Computed values

| Formula | Symmetry | Case | Theory | Result | observed |
|---|---|---|---|---|---|
| t-hafnium oxide | - | +2% biaxial strain in the (001) plane | r2SCAN | lowest zone-center optical phonon frequency (negative if imaginary) -52.05 cm⁻¹ | - |
| TaMoN2 | Imm2 | +2.4% uniaxial strain along [010] | PBEsol | maximum first-shell Ta–neighbour separation r<sub>max</sub> 2.220 Å; mean transverse normal strain -0.582 % | - |
| InGa<sub>5</sub>N<sub>6</sub> | R3 | - | SevenNet-0 (machine-learned potential) | V/N 12.4 Å3/atom | - |
| rock-salt cesium fluoride | - | - | LDA | V/N 24.6 Å3/atom | volume 27.11 Å³/atom (diffraction) |